First-principles data

| compound | space group | case | experiment | theory | remark | ρ(300 K) [uOhm cm] |
|---|---|---|---|---|---|---|
| Sc$_3$S$_4$ | I4/mmm | -0.8% equibiaxial strain in (100) | - | r2SCAN | - | 24.4 |
| Sc$_4$Cu$_3$ | R$\bar{3}$m | in the Sc$_4$Ir$_3$ lattice | - | r2SCAN | - | 53.2 |
| L11 PtPd | - | - | - | PBEsol | - | 8.1 |
| W2V4C5Si | P3m1 | - | - | PBEsol | - | 78.1 |
| TaNi6Ga | P-6m2 | - | - | r2SCAN | - | 34.2 |
| SrRh$_4$P$_3$ | P4/mmm | - | - | r2SCAN | - | 21.0 |
| MgPd$_2$Ga | Cmcm | - | - | PBEsol | - | 11.8 |
| Ti$_2$Ru$_3$PtAl$_2$ | P4/mmm | - | - | PBEsol | - | 21.3 |
| MoNi3 | P63/mmc | - | - | PBEsol | - | 30.1 |
| YRu$_2$GeSi | I4mm | - | - | PBEsol | - | 18.2 |
| Mg$_3$CuAl$_3$Si$_2$ | P$\bar{6}$2m | - | - | PBEsol | - | 16.2 |
| Sc$_4$SnB$_2$Se | P$\bar{6}$m2 | - | - | PBEsol | - | 62.5 |
| Co$_2$Zn$_2$Si | P$\bar{3}$m1 | in the Co$_2$Al$_2$Si lattice | - | PBEsol | - | 14.1 |
| TaNiGa | P-62m | - | - | PBEsol | doubtful | 239.9 |
| Ta$_2$WV | P4/mmm | - | - | PBEsol | - | 12.0 |
| fluorite-type PtGa$_2$ | - | uniaxial strain ∥ [001]: -1% | unstrained PtGa2 (Fm-3m): resistivity 19.05 μΩ cm (single crystal, 293 K, four-probe) | PBEsol | - | 11.3 |